DFT results

When interstitial He in Sc4Ta4SiC6 [P2/m] is calculated with DFT (r2SCAN), the change in the cell's net magnetic moment due to a single helium interstitial is 0.00 μ_B.
When Cu2SiSe3 (010) [No. 9] is calculated with band alignment (HSE06, as a correction to r²SCAN+rVV10), the band-edge margin for hydrogen production at pH 7 with the HSE06 hybrid functional is -0.06 eV, the HSE06 driving force for water oxidation at pH 7 is 0.27 eV and the limiting overpotential available for splitting neutral water on the most stable crystal face at the HSE06 level is -0.06 eV.
We ran r²SCAN+rVV10 on CeThO4 [No. 186] and found that its volumetric mass density is 8.63 g/cm^3 and its E_coh is 7.55 eV/atom.
When Mg3B4 [R-3m] is calculated with revTPSS, the volumetric mass density is 2.45 g/cm^3 and the D(EF) is 0.25 per eV per atom.
As measured, Mo3Se4 (R-3) has a volume of 21.06 Å³/atom (diffraction). When Chevrel-phase Mo3Se4 is calculated with DFT (r2SCAN), the cell volume per atom is 22.2 Å3/atom.
We ran G₀W₀@r²SCAN (with r²SCAN's spin-orbit coupling added) on MgZn2In4Al3SnSbN12 [No. 1] and found that its theoretical G0W0+SOC direct band gap is 2.19 eV and its smallest vertical gap minus band gap by single-shot GW including spin-orbit effects is 0.00 eV.
When MgPt2Al2 (114) [No. 139] is calculated with DFT-PBEsol, the vacuum work function is 4.18 eV.
When Zr2RhB6 (231) [No. 55] is calculated with DFT (r2SCAN), the E_surf is 2.13 J m⁻².
When CsRu4Si2As2 [P4/mmm] is calculated with DFT (r2SCAN), the formation energy per atom is -0.44 eV/atom.
We ran DFT (r2SCAN) on rutile niobium dioxide (100) and found that its F adsorption energy (r2SCAN) is -1.98 eV.
When Zr2WRe3 (11-20) [No. 148] is calculated with DFT (r2SCAN), the vacuum work function is 3.88 eV.
We ran DFT (r2SCAN) on ScZrCo2Si2 [No. 11] and found that its theoretical energy gap is 0.00 eV.